Experimentally, Na2Se (Fm-3m) has a volume of 26.31 Å³/atom (diffraction).
Task: estimate the BLYP result for antifluorite Na2Se [Fm-3m].
Answer: volume 27.5 Å³/atom

In experiments on Cd3As2 (I41/acd), the volume is 25.36 Å³/atom (100 K, diffraction).
Task: estimate the r2SCAN+rVV10 result for Cd3As2 [I41/acd].
Answer: volume 25.5 Å³/atom

When Cs2ZnGe3Se8 (P212121) is measured, the volume is 30.14 Å³/atom (293 K, diffraction).
Task: estimate the GGA-PBE result for Cs2ZnGe3Se8 [P212121].
Answer: volume 34.1 Å³/atom

Measurements on Y2Ti2O7 (Fd-3m) find a volume of 11.70 Å³/atom (293 K, diffraction).
Task: estimate the revPBE+D3 result for pyrochlore yttrium dititanate.
Answer: volume 11.7 Å³/atom

Experimentally, Ni2SiO4 (Fd-3m) has a volume of 9.30 Å³/atom (293 K, diffraction).
Task: estimate the optB86b-vdW result for γ-nickel(II) orthosilicate.
Answer: volume 9.4 Å³/atom

Experiment gives FeTe2O5Br (P21/c) a volume of 16.67 Å³/atom (291 K, diffraction).
Task: estimate the PBE+U result for FeTe₂O₅Br [P2₁/c].
Answer: volume 17.8 Å³/atom

Experimentally, LaH2 (Fm-3m) has a volume of 15.00 Å³/atom (diffraction).
Task: estimate the revPBE result for cubic lanthanum dihydride.
Answer: volume 15.4 Å³/atom

Measurements on Sn2P2S6 (Pc) find a volume of 22.86 Å³/atom (diffraction).
Q: What does AM05 give for ferroelectric tin hypothiodiphosphate?
A: The volume is 23.7 Å³/atom.

Experiment gives Th3Si2 (P4/mbm) a volume of 25.50 Å³/atom (diffraction).
Task: estimate the HSE result for Th₃Si₂ [P4/mbm].
Answer: volume 25.8 Å³/atom

Measurements on BiNbO4 (Pnna) find a volume of 13.83 Å³/atom (diffraction).
Q: What does GGA-PBE give for bismuth niobate (BiNbO₄) [Pnna]?
A: The volume is 14.5 Å³/atom.

Task: estimate the vdW-DF2 result for Lu₅Sn₃ [P6₃/mcm].
Answer: volume 28.2 Å³/atom

In experiments on Cs3Bi2Br9 (P-3m1), the volume is 38.79 Å³/atom (diffraction).
Task: estimate the r2SCAN0 result for cesium bismuth bromide (Cs₃Bi₂Br₉) [P-3m1].
Answer: volume 39.5 Å³/atom

As measured, K3SbS4 (Cmc21) has a volume of 29.12 Å³/atom (diffraction).
Task: estimate the SCAN result for potassium thioantimonate (K₃SbS₄) [Cmc2₁].
Answer: volume 29.0 Å³/atom

Experimentally, Ba3Ho2P4S16 (Pbcn) has a volume of 24.58 Å³/atom (293 K, diffraction).
Q: What does rVV10 give for Ba₃Ho₂P₄S₁₆ [Pbcn]?
A: The volume is 25.1 Å³/atom.

In experiments on MgIn2S4 (Fd-3m), the volume is 21.80 Å³/atom (diffraction).
Task: estimate the MS2 result for MgIn2S4 [Imma].
Answer: volume 22.1 Å³/atom

As measured, Nb (Im-3m) has a volume of 18.07 Å³/atom (diffraction).
Task: estimate the HSEsol result for Nb [Im-3m].
Answer: volume 17.5 Å³/atom

Q: What does LDA give for D022 titanium trialuminide?
A: The volume is 15.2 Å³/atom.

When EuO (Fm-3m) is measured, the volume is 17.01 Å³/atom (diffraction).
Q: What does HSEsol give for EuO [Fm-3m]?
A: The volume is 16.2 Å³/atom.

In experiments on Mg3Al2Si3O12 (Ia-3d), the volume is 9.39 Å³/atom (diffraction).
Task: estimate the r2SCANh result for pyrope garnet Mg₃Al₂Si₃O₁₂.
Answer: volume 9.3 Å³/atom

As measured, Cs2CdGe3S8 (P212121) has a volume of 28.32 Å³/atom (293 K, diffraction).
Q: What does HSE give for Cs₂CdGe₃S₈ [P2₁2₁2₁]?
A: The volume is 31.6 Å³/atom.

Measurements on CaMg2 (P63/mmc) find a volume of 28.74 Å³/atom (293 K, diffraction).
Q: What does revPBE+D3 give for CaMg₂ [P6₃/mmc]?
A: The volume is 26.6 Å³/atom.

In experiments on SnO2 (P42/mnm), the volume is 11.91 Å³/atom (diffraction).
Task: estimate the optB88-vdW result for rutile stannic oxide.
Answer: volume 12.4 Å³/atom

Experiment gives NbBr5 (P-1) a volume of 30.28 Å³/atom (215 K, diffraction).
Q: What does BLYP give for niobium pentabromide (NbBr₅) [P-1] (remark: it relaxed far from the starting structure)?
A: The volume is 149.2 Å³/atom.

In the lab, DyNiSb (F-43m) shows a volume of 20.92 Å³/atom (diffraction).
Q: What does r²SCAN give for DyNiSb [F-43m]?
A: The volume is 20.9 Å³/atom.